SiO2 [P21], +4.5% shear strain between [100] and [010] by DFT (LDA) => calculated minimum direct band gap 5.833 eV; vs measured: unstrained SiO2 (P42/mnm): optical gap = 8.75 eV (single crystal, 290 K, optical absorption threshold)
Rb₂GeClBr₅ [#107] by DFT (LDA) => calculated minimum direct band gap 0.825 eV
SnPbSe₂, freestanding sheet by DFT (LDA) => calculated minimum direct band gap 1.373 eV
C₁₀H₁₅N₃S₈ [#1] by DD-RSH-CAM => calculated minimum direct band gap 4.043 eV
LiYTi₂O₆ [#146], [112̄0] axis strained uniaxially by -0.5% by hybrid DFT (HSE06) => calculated minimum direct band gap 4.878 eV, strain energy per atom 0.181 meV per atom, σ (uniaxial, tension positive) -1.023 GPa
CsLiTeBr₄Cl₂ [#5], under 2 GPa pressure by sX-LDA => calculated minimum direct band gap 3.017 eV
Zn₂HgS₂Te [#119] by GLLB-SC => calculated minimum direct band gap 1.034 eV
MoSe₂ [#187], under 0.5 GPa pressure by HSE06+D3 => calculated minimum direct band gap 2.026 eV, median optical excitation energy 4.836 eV; vs measured: MoSe2 (P63/mmc) at ambient pressure: smallest direct gap = 1.47 eV (single crystal, optical absorption)
K₃TaSe₄ [#121] by hybrid DFT (HSE06) => calculated minimum direct band gap 3.364 eV
CsRbH2Cl4 [I422], at 0.5 GPa by hybrid DFT (HSE06) => calculated minimum direct band gap 6.719 eV
C₄H₆N₄O₃S₂ [#2], under 6 GPa pressure by DD-r2SCANH => calculated minimum direct band gap 5.460 eV
Ca₂CdO₃ [#164] by hybrid DFT (HSE06) => calculated minimum direct band gap 4.146 eV
Rb6GaBAs4 [C2] by DFT (LDA) => calculated minimum direct band gap 1.100 eV
Ag₂AlBSe₄ [#82] by vdW-DF2 => calculated minimum direct band gap 1.089 eV
CTe2 [P42/mnm] by HSE06+D3 => calculated minimum direct band gap 2.342 eV
LaYO₂Te [#107], under biaxial strain of -2.4% in the (001) plane, other dimensions fixed by r2SCANh => calculated minimum direct band gap 3.214 eV
HfZr₂SiC₄ [#156], under 2.5 GPa pressure by hybrid DFT (HSE06) => calculated minimum direct band gap 1.665 eV, harmonic mean of the directional hole effective masses 1.073 mₑ
BeHg₄Se₅ [#82] by B1WC => calculated minimum direct band gap 0.517 eV
CH₃N₃O₂Se [#2], under 2 GPa pressure by PBEsol+D3(BJ) => calculated minimum direct band gap 3.524 eV
Rb₄NaAgLi₂Te₄ [#121] by hybrid DFT (HSE06) => calculated minimum direct band gap 2.540 eV
V₂S₅ [#11], [010] axis strained uniaxially by +1% by HSE06+D3(BJ) (remark: doubtful) => calculated minimum direct band gap 0.415 eV
CO₂ [#136], under 2 GPa pressure by HSE06+D3 => calculated minimum direct band gap 9.040 eV
In₂Te₃ [#109] by M06-SX => calculated minimum direct band gap 2.139 eV, median optical excitation energy 4.925 eV; vs measured: In2Te3 (F-43m): smallest direct gap = 1.14 eV (298 K)
KInSe₂ [#122] by TM => calculated minimum direct band gap 1.475 eV; vs measured: KInSe2 (C2/c): band gap = 2.71 eV (film, UV/visible spectroscopy)